Computed values

rhombohedral graphite (C) (R-3m, No. 166), +3.38% shear strain between [1-100] and [11-20] by DFT-LDA → strain-induced change in total energy 13.66 meV atom⁻¹, shear component of the stress tensor 15.00 GPa
O8 Sr3 V2 (R-3m, No. 166), +3% biaxial strain in the (10-10) plane by r2SCAN meta-GGA → strain component in the direction normal to (10-10) -2.783 %
B4 In1 N5 (Imm2, No. 44) by GFN1-xTB (tight binding) (remark: doubtful: it relaxed to a cell whose proportions differ from the given one's by over 8%; without LO-TO splitting) → top zone-centre optical mode 1034 cm-1
Fr2NbOF5 (I4mm), -1.5% uniaxial strain along [100] by r2SCAN meta-GGA → min. optical phonon freq. at Γ (imag. as negative) 39.99 cm-1, mean electronic dielectric constant ε∞ 2.238, orientationally averaged refractive index in the long-wavelength limit 1.496
Cd1 Li1 Nb1 Pt1 (F-43m, No. 216) by PET-OMat-S (machine-learned potential) → longitudinal sound speed in the polycrystalline material 4.499 km/s, S-wave velocity of the polycrystalline material 2.312 km/s, Debye characteristic temperature from elastic data 303.5 K
HgZn7S6Te2 (P3m1), +3% biaxial strain in the (0001) plane, other dimensions held by WC → theoretical E_gap 0.26 eV
Bi1 In4 (P-3m1, No. 164) by HISS (remark: without LO-TO splitting) → top zone-centre optical mode 109 cm-1
NaBaAs (F-43m) by PET-OMat-S (machine-learned potential) → average volume per atom 35.6 Å3/atom
CaBiF5 (C2/c) by SOGGA → average volume per atom 13.3 Å3/atom
Hf1 Ru2 Si2 (I4/mmm, No. 139) by SCAN → density of states N(E) averaged over approximately EF ± 0.2 eV 0.302 states/eV per atom
K2CaCdBiSb (I212121) by vdW-DF3-opt1 → theoretical E_gap 0.49 eV
Zr4C2AsSe (P-6m2) by GGA-PBEsol → intrinsic resistivity at 300 K 28.9 micro-ohm cm
AlPOTeSe2 (P1) by GGA-PBEsol → CBM effective mass 0.87 m₀
Lu4 N3 (I4/mmm, No. 139) by optB88-vdW (remark: doubtful: it includes the strain energy of another functional's geometry) → E_form -1.76 eV atom⁻¹
S2 Se4 Sn1 Zr2 (P3m1, No. 156), -1.2% uniaxial strain along [11-20] by HISS → theoretical minimum direct band gap 1.894 eV
chalcopyrite AgGaSe2 (I-42d, No. 122) by GGA-PBEsol → C44 23.40 GPa, max. Γ phonon freq. (computed cell) 235.7 cm-1, ν_VRH 0.361, longitudinal sound speed in the polycrystalline material 3.855 km/s, S-wave velocity of the polycrystalline material 1.800 km/s, Debye characteristic temperature from elastic data 208.2 K [experiment: C44 21.2 GPa (inelastic neutron scattering), Debye temperature 156 K (chalcopyrite)]
Co2 La1 Sn2 Zr1 (P-3m1, No. 164), on the lattice of LaZrCo2Ge2 by GGA-PBEsol → min. optical phonon freq. at Γ (imag. as negative) 141.9 cm-1
Ga4 Hg1 Sb4 Te1 (R3m, No. 160), +2% uniaxial strain along [11-20], other dimensions held by GGA-PBEsol → strain-induced change in total energy 3.056 meV atom⁻¹, uniaxial stress (tension positive) 1.631 GPa
c-Zr3N4 (I-43d) by GGA-PBEsol → min. optical phonon freq. at Γ (imag. as negative) 140.5 cm-1, average lattice thermal conductivity at 300 K 10.38 W/m·K, mean κ_lat of the monoisotopic crystal at T = 300 K 10.60 W/m·K
Ti2Zn2C (R-3m) by PBEsol+DMFT → theoretical E_gap 0.00 eV
Nb2 O12 Sc5 (C2/m, No. 12) by PET-MAD-S 1.6 (machine-learned potential) (remark: without LO-TO splitting) → top zone-centre optical mode 778 cm-1
BaCuSn3 (I4mm) by PET-OMat-S (machine-learned potential) → E_form -0.40 eV atom⁻¹
ordered Sc3Al0.5Ga0.5Si2 (C2/m, No. 12), +1.6% biaxial strain in the (001) plane by vdW-DF2 → average volume per atom 20.2 Å3/atom
Ru1 V3 (Immm, No. 71), on the lattice of Nb3Ru by r2SCAN meta-GGA → average nearest-neighbour interatomic distance 2.775 Å, ⟨dNN⟩ (V site, 8-fold coordination) 2.799 Å
Al1 Si2 Zr2 (C2/c, No. 15) by GGA-PBEsol → bulk modulus 141 GPa
C2 Hf1 Nb3 P2 (P3m1, No. 156) by PET-MAD-S 1.6 (machine-learned potential) (remark: without LO-TO splitting) → top zone-centre optical mode 561 cm-1
ordered Cd0.5Hg0.5Te (Pmn21, No. 31) by LDA (VWN) → theoretical E_gap 0.00 eV
C6 Si4 Ta1 Ti1 (P3m1, No. 156) by GGA-PBEsol (remark: doubtful: the average over energy may be far from the value at the Fermi level itself, and can even change the other way) → density of states N(E) averaged over approximately EF ± 0.4 eV 0.175 states/eV per atom
C1 Ge2 Si1 Sn4 (Amm2, No. 38) by HISS → min. optical phonon freq. at Γ (imag. as negative) 52.11 cm-1
ZrTe2S (P21/m), on the lattice of TiTe2S by r2SCAN+D3(BJ) (remark: without LO-TO splitting) → top zone-centre optical mode 328 cm-1
ordered Sn0.5Ge0.5 (P-6m2, No. 187), -1.5% uniaxial strain along [0001] by r2SCAN meta-GGA → lattice parameter a 4.327 Å, c-axis lattice parameter 7.032 Å, crystallographic density Dx 5.574 g/cm3, average nearest-neighbour interatomic distance 2.555 Å, smallest first-neighbour distance of germanium 2.463 Å, longest Ge bond length in the first coordination shell 2.647 Å
CsKSb2STe2Se (P1) by HSE06 hybrid DFT → theoretical E_gap 1.89 eV